First-principles data

Task: estimate the rigid-ion Morse (force field) result for rhombohedral BTO (remark: doubtful).
Answer: mean atomic volume 13 Å³/atom
As measured, it has a volume of 12.83 Å³/atom (diffraction).

Task: estimate the DFT-PBEsol result for In7Sn (space group P-6m2).
Answer: mean atomic volume 26 Å³/atom

Q: What does DFT-PBE give for Ti3Ta5C4 (space group P3m1)?
A: The mean atomic volume is 14 Å³/atom.

Q: What does optB88-vdW give for ZrSnS4 (space group P-3m1)?
A: The mean atomic volume is 23 Å³/atom.

Q: What does r²SCAN+rVV10 give for Ru2NiAl3 (space group Pmmm) (+2.25% uniaxial strain along [100])?
A: The mean atomic volume is 13 Å³/atom.

Task: estimate the r²SCAN+D3(BJ) result for As4SeO (space group Pc) (at a pressure of 2 GPa).
Answer: mean atomic volume 19 Å³/atom

Q: What does PET-OMat-S+D3(BJ) (machine-learned potential) give for Sc2O3 (space group R3m) (+1% uniaxial strain along [1-100])?
A: The mean atomic volume is 12 Å³/atom.
Experimentally, unstrained Sc2O3 (Ia-3) has a volume of 11.80 Å³/atom (diffraction).

Q: What does PET-OMat-S (machine-learned potential) give for PdPb2 (space group I4/mcm) (biaxially strained by +1.5% in the (001) plane)?
A: The mean atomic volume is 25 Å³/atom.
Experimentally, unstrained PdPb2 (I4/mcm) has a volume of 22.95 Å³/atom (diffraction).

Task: estimate the GFN1-xTB (tight binding) result for Ga5As4Sb (space group R3m).
Answer: mean atomic volume 25 Å³/atom

Q: What does PBE+U give for CuCoAsO4 (space group Cmcm)?
A: The mean atomic volume is 11 Å³/atom.

Q: What does PET-OMat-S (machine-learned potential) give for Zr3GeO8 (space group I-42m) (biaxially strained by +0.8% in the (001) plane)?
A: The mean atomic volume is 11 Å³/atom.
As measured, unstrained Zr3GeO8 (I-42m) has a volume of 10.91 Å³/atom (diffraction).

Task: estimate the optB88-vdW result for Pb2HfNbO6 (space group P4/mmm) (biaxially strained by +1.5% in the (001) plane) (remark: doubtful: the cell isn't fully relaxed).
Answer: mean atomic volume 14 Å³/atom

Q: What does rigid-ion Morse (force field) give for BaSrZr2O6 (space group Amm2) (biaxially strained by +3.6% in the (001) plane) (remark: doubtful)?
A: The mean atomic volume is 15 Å³/atom.

Q: What does DFT-PBE give for niobium arsenide (space group Fm-3m)?
A: The mean atomic volume is 18 Å³/atom.
Measurements on NbAs (I41md) find a volume of 17.39 Å³/atom (diffraction).

Q: What does Stillinger-Weber (force field) give for Cd3Zn3Se2Te4 (space group P3m1) (ε_[1-100] = +3%, uniaxial)?
A: The mean atomic volume is 29 Å³/atom.

Task: estimate the PBE+D3(BJ) result for BaAl4 (space group I4/mmm) (at a pressure of 4 GPa).
Answer: mean atomic volume 21 Å³/atom

Task: estimate the DFT (LDA) result for YScIn2N4 (space group Cm).
Answer: mean atomic volume 12 Å³/atom

Q: What does DFT (r2SCAN) give for GeHfO4 (space group P-3m1) (ordered P3m1 structure with 25% unlike-atom pairs)?
A: The mean atomic volume is 25 Å³/atom.
As measured, GeHfO4 (I41/a) has a volume of 10.34 Å³/atom (diffraction).

Q: What does PBE+D3(BJ) give for MoReSe4 (space group P-6m2) (at a pressure of 1 GPa)?
A: The mean atomic volume is 19 Å³/atom.

Q: What does PET-OMat-S (machine-learned potential) give for Heusler Ni2MnSn (space group Fm-3m)?
A: The mean atomic volume is 14 Å³/atom.
Experiment gives it a volume of 13.91 Å³/atom (diffraction).

Task: estimate the DFT-PBE result for Sr3SiSe (space group P3m1) (at a pressure of 2 GPa).
Answer: mean atomic volume 32 Å³/atom

Q: What does non-SCC DFTB (tight binding) give for diamond (carbon) (biaxially strained by -1% in the (111) plane)?
A: The mean atomic volume is 6 Å³/atom.
Measurements on unstrained C (Fd-3m) find a volume of 5.67 Å³/atom (303 K, diffraction).

Task: estimate the DFT-PBEsol result for AgCuO (space group Cmme).
Answer: mean atomic volume 15 Å³/atom

Task: estimate the PET-OMat-S (machine-learned potential) result for Lu2FeCoC2 (space group Pmmm) (biaxially strained by +2.4% in the (100) plane).
Answer: mean atomic volume 15 Å³/atom